First-principles data

DFT (PBE) gives Nb in Im-3m (+1% equibiaxial strain in (001)) a volume of 18.3 A^3/atom. Measurements on unstrained Nb (Im-3m) find a volume of 17.98 Å³/atom (diffraction).

MACE-MPA-0 (machine-learned potential) gives Fe2Pd in I4/mmm a volume of 13.4 A^3/atom.

SevenNet-0 (machine-learned potential) predicts that AgNaO in P4/mmm has a volume of 16.3 A^3/atom. Experiment gives AgNaO (I-4m2) a volume of 17.37 Å³/atom (diffraction).

SevenNet-0 (machine-learned potential) predicts that SeTi in Pnma (uniaxially strained by +2.4% along [100]) has a volume of 17.6 A^3/atom. In experiments on unstrained SeTi (Pnma), the volume is 17.56 Å³/atom (diffraction).

r2SCAN+D3(BJ) predicts that ordered In0.25Al0.75P0.5As0.5 in P3m1 has a volume of 22.7 A^3/atom.

DFT (PBE) predicts that Ba6NaSc in P-6m2 has a volume of 53.1 A^3/atom.

DFT (PBE) gives CrPd3 in R-3m (remark: not the ground state) a volume of 14.5 A^3/atom.

DFT (PBEsol) gives AlC2SiTi4 in Pm (P = 20 GPa) a volume of 11.8 A^3/atom.

SevenNet-l3i5 (machine-learned potential) gives Nb4ZrCN4 in R3m (at 7.5 GPa) a volume of 11.1 A^3/atom.

CHGNet 0.3.0 (machine-learned potential) predicts that AlRe2V in F-43m (uniaxially strained by +3% along [001]) has a volume of 14.3 A^3/atom.

DFT (PBEsol) gives ordered KMg0.5Hg0.5Br3 in P4/mmm (P = 4.5 GPa) a volume of 27.9 A^3/atom.

DFT (PBE) predicts that N3Nb2Ti in Immm (uniaxially strained by -1% along [001]) has a volume of 10.4 A^3/atom.